HSE06+D3 gives PtS2Cl2 in #12 (+0.8% [010] uniaxial strain) a calculated direct gap E_g,dir of 1.355 eV, a strain energy of 0.426 meV per atom and a longitudinal stress in uniaxial tension (+) or compression (−) of 0.887 GPa.

HISS gives Sn6SiO8 in #216 (external pressure of 5 GPa) a calculated direct gap E_g,dir of 2.330 eV.

DD-RSH-CAM predicts that ordered Sc0.5In0.5N in #166 (external pressure of 6 GPa) has a calculated direct gap E_g,dir of 3.828 eV.

r2SCANh gives scheelite scandium vanadate (biaxially strained by +1.5% in the (001) plane) a calculated direct gap E_g,dir of 3.695 eV, a strain energy of 5.026 meV per atom and an average in-plane stress (σ_xx + σ_yy)/2 (tensile > 0) of 5.026 GPa. When unstrained ScVO4 (I41/amd) is measured, the optical gap is 3.49 eV (77 K, lowest band of the luminescence excitation spectrum).

DFT-HSE06 gives Au2CdSiTe4 in #121 a calculated direct gap E_g,dir of 0.342 eV.

TM gives ordered Mg0.5Cd0.25Zn0.25O in #115 a calculated direct gap E_g,dir of 1.291 eV.

DFT-PBEsol gives ordered In0.25Al0.75As0.25Sb0.75 in #160 (at the lattice parameters of InAl3PSb3) a calculated direct gap E_g,dir of 0.455 eV.

DFT-r2SCAN gives KAsS2 in P-3m1 a calculated direct gap E_g,dir of 1.897 eV.

LC-ωPBE gives ordered K1.5Rb0.5AgBi in #6 a calculated direct gap E_g,dir of 5.528 eV, a Voigt–Reuss–Hill shear modulus of 9.32 GPa, a VRH-averaged elastic modulus E of 23.91 GPa, a ν_H of 0.283, a polycrystalline longitudinal sound velocity of 2.537 km/s and a transverse wave speed c_T in a polycrystalline solid of 1.396 km/s.

evGW0@r2SCAN gives RbB2NbO6 in #148 a calculated direct gap E_g,dir of 4.668 eV.

DFT-HSE06 gives ordered CdS0.25Se0.75 in #31 (external pressure of 1.5 GPa) a calculated direct gap E_g,dir of 1.750 eV.

DFT-HSE06 predicts that MgIn2SnO6 (magnesium indium tin oxide) in #146 (+1% [1-100] uniaxial strain) has a calculated direct gap E_g,dir of 3.475 eV.

DFT-HSE06 predicts that ordered In0.25Al0.75P0.5Sb0.5 in #160 (+1.5% (0001) biaxial strain, out-of-plane dimension fixed) has a calculated direct gap E_g,dir of 1.067 eV, a strain energy of 5.613 meV per atom and an average in-plane stress (σ_xx + σ_yy)/2 (tensile > 0) of 2.230 GPa.

DFT-HSE06 predicts that Cd2Zn5Te7 (cadmium zinc telluride) in #160 has a calculated direct gap E_g,dir of 1.807 eV.

DD-r2SCANH gives Be2ZnSe3 (beryllium zinc selenide) in #9 (biaxially strained by +1.2% in the (001) plane) a calculated direct gap E_g,dir of 4.320 eV.

TASK predicts that Na2BaSnCl6 in R3 has a calculated direct gap E_g,dir of 5.302 eV.

revM06 gives ordered Mg0.5Cd0.5HOCl in #156 a calculated direct gap E_g,dir of 6.269 eV.

B3LYP predicts that AgCuIn2Te4 (silver copper indium telluride) in #121 (biaxially strained by +1% in the (001) plane) has a calculated direct gap E_g,dir of 0.878 eV.

DFT-HSE06 predicts that ordered BeCd0.5Zn0.5SeS in #5 has a calculated direct gap E_g,dir of 3.368 eV, a directionally averaged hole effective mass (harmonic mean) of 0.403 m_0, a Voigt–Reuss–Hill shear modulus of 36.41 GPa, a VRH-averaged elastic modulus E of 93.66 GPa, a ν_H of 0.286 and a polycrystalline longitudinal sound velocity of 5.242 km/s.

DFT-HSE06 gives L21 TaFe2Al a calculated direct gap E_g,dir of 1.810 eV.

DFT-HSE06 gives Sn3PbSi2 in Imm2 (on the lattice of Sn3GeSi2) a calculated direct gap E_g,dir of 0.307 eV.

GW (G0W0 from r2SCAN) predicts that ordered Mg0.25Zn0.75S0.5Te0.5 in #5 (-1.6% [100] uniaxial strain) has a calculated direct gap E_g,dir of 2.946 eV.

DFT (LDA) predicts that Ga2AlNP2 in I-4m2 (-3.6% biaxial strain in the (001) plane) has a calculated direct gap E_g,dir of 0.351 eV.

TASK gives ZnSbS3 in #12 a calculated direct gap E_g,dir of 0.878 eV.